monoclinic K$_2$ZnTe$_2$ (C2/c), neutral K-site vacancy, periodic cell with 30 atoms / PBEsol / computed widest gap in the density of states around E$_F$ 2.083 eV / computed gap between the highest occupied and lowest unoccupied levels 0.000 eV; vs measured: undoped K2ZnTe2 (Ibam): band gap = 3.0 eV (powder, optical)
monoclinic TlCuBiCl$_6$ (C2), (100) slab, 13.8 Å thin film / r²SCAN / computed electronic band gap 0.84 eV
rhombohedral In$_3$Ga$_3$Al$_2$As$_8$ (R3m) / HSE06 / computed widest gap in the density of states around E$_F$ 0.767 eV / computed gap between the highest occupied and lowest unoccupied levels 0.767 eV
rhombohedral Hf$_2$Ta$_5$NbC$_6$ (R3m), dopants far apart / r²SCAN / lattice parameter a 6.326 Å / lattice parameter c 30.79 Å / shortest Nb–Nb distance 4.995 Å